Computed values

compound	symmetry	case	observed	method	remark	result
monoclinic ordered Sc0.5Ga0.5N	C2/m, monoclinic	(001) biaxial strain, ε = +3%	-	LDA	-	ΔE vs. the undeformed cell 21.03 meV per atom; mean in-plane normal stress in the tension-positive convention 10.31 GPa
LuVHg	I4mm	-	-	PET-OMat-S (machine-learned potential)	not the ground state; without LO-TO splitting	maximum zone-center phonon frequency (no LO-TO splitting) 155 cm⁻¹
monoclinic PdPtTeSe3	Pc, monoclinic	(001) biaxial strain, ε = +3%	-	rev-vdW-DF2	-	electronic density of states near the Fermi level (within about 0.4 eV) 0.248 states/eV per atom; ΔE vs. the undeformed cell 12.81 meV per atom; mean in-plane normal stress in the tension-positive convention 2.887 GPa
L12 CoNi3	Pm-3m	-	CoNi3 (Fm-3m): ordered moment = 1.9 μB (for Co, neutron diffraction)	PBEsol	-	electronic density of states near the Fermi level (within about 0.2 eV) 1.521 states/eV per atom; mean Fermi speed 2.186 10⁵ m/s; spin polarization near the Fermi level -79.36 %; largest single-site spin moment (m_max) 1.668 μB; total-energy difference E − E_Cmmm 5.99 meV per atom
monoclinic AlGa2In3N6	Cm, monoclinic	-	-	SevenNet-0 (machine-learned potential)	-	bulk modulus B 150 GPa
trigonal ordered Cd0.5Hg0.5Te	P3m1, trigonal	-	-	r2SCAN+D3(BJ)	-	c33 73.24 GPa; c44 11.06 GPa; Poisson's ratio (Voigt–Reuss–Hill average) 0.356; polycrystalline longitudinal sound velocity 2.974 km/s; polycrystalline transverse sound velocity 1.406 km/s; Θ_D (elastic) 144.4 K
Ni3Sn	Pmmn	-	Ni3Sn (Fm-3m): volume = 13.37 Å³/atom (diffraction)	rSCAN	-	volume per atom 12.5 A^3/atom
Ba2CaWO6	I4/m	+1.2% biaxial strain in the (110) plane	-	PBEsol	-	lowest optical-branch frequency at the BZ center (negative for an imaginary mode) 41.42 cm⁻¹; direction-averaged optical dielectric constant 4.565; direction-averaged n(0) 2.137
WV3Se2Te6	P3m1	-	-	PBE	-	electronic density of states near the Fermi level (within about 0.4 eV) 0.503 states/eV per atom; spin polarization near the Fermi level -16.32 %; largest single-site spin moment (m_max) 0.790 μB
trigonal NiCoPtSi6	P3m1, trigonal	-	-	SevenNet-0 (machine-learned potential)	-	lowest optical-branch frequency at the BZ center (negative for an imaginary mode) 35.06 cm⁻¹
monoclinic ZnMn2S3	C2/c, monoclinic	-	-	HSE03	not the ground state	largest single-site spin moment (m_max) 4.470 μB
monoclinic ordered InP0.6As0.4	Cm, monoclinic	-	-	r²SCAN	-	volume per atom 26.8 A^3/atom
hexagonal ordered Si0.5Sn0.5	P6_3mc, hexagonal	(0001) biaxial strain, ε = +0.5%	-	CHGNet 0.3.0 (machine-learned potential)	without LO-TO splitting	maximum zone-center phonon frequency (no LO-TO splitting) 312 cm⁻¹
trigonal Zr3CN2	P-3m1, trigonal	uniaxial [1-100] strain of +0.75%	-	PBEsol	-	volume per atom 12.2 A^3/atom
cubic PtMg2Li	Fm-3m, cubic	-	-	PBE	-	lowest optical-branch frequency at the BZ center (negative for an imaginary mode) 157.4 cm⁻¹
monoclinic ordered W0.25Mo0.75O3	Pm, monoclinic	-	-	rVV10	-	harmonic average of the effective mass of holes over crystal directions 1.770 m_e
L12 ZnPt3	-	+3% axial strain along [001] at fixed cross-section	-	MACE-MPA-0 (machine-learned potential)	-	ΔE vs. the undeformed cell 10.08 meV per atom; stress along the uniaxial loading direction (positive for tension) 6.883 GPa
rhombohedral MoSnLi2O6	R-3, rhombohedral	-	-	TPSS	-	electron effective mass 1.11 m_e
wolframite NbInO4	-	-	-	HSE06@PBE	-	calculated minimum direct energy gap 5.368 eV
BaSi2O5	C2/m	-	BaSi2O5 (Pnma): formation enthalpy = -585.5 kcal/mol (298 K)	PBE	-	E_f -2.58 eV/atom
BiAsO4	I41/a	-	-	PBE	-	calculated E_g 2.74 eV
triclinic Ni6MgO8	P-1, triclinic	-	-	PBE+U	-	largest single-site spin moment (m_max) 1.720 μB
antiperovskite SnCa3O	Pm-3m, cubic	+1.2% [001]/[110] shear strain	-	LDA	-	ΔE vs. the undeformed cell 0.540 meV per atom; tangential stress 0.694 GPa
rhombohedral TaS2	R-3m, rhombohedral	(0001) biaxial strain, ε = -1%	unstrained TaS2 (delta, R-3m): a = 3.34, c = 35.94 Å; unstrained TaS2 (trigonal): density = 7.16 g/cm³ (powder, x-ray diffraction)	PBE+D3(BJ)	-	lattice constant a 3.295 Å; lattice parameter c 35.34 Å; density ρ 7.351 g/cc; mean NN distance 2.460 Å; distance from tantalum to the closest atom in its first coordination shell 2.459 Å; maximum distance from Ta to its first-shell neighbors 2.461 Å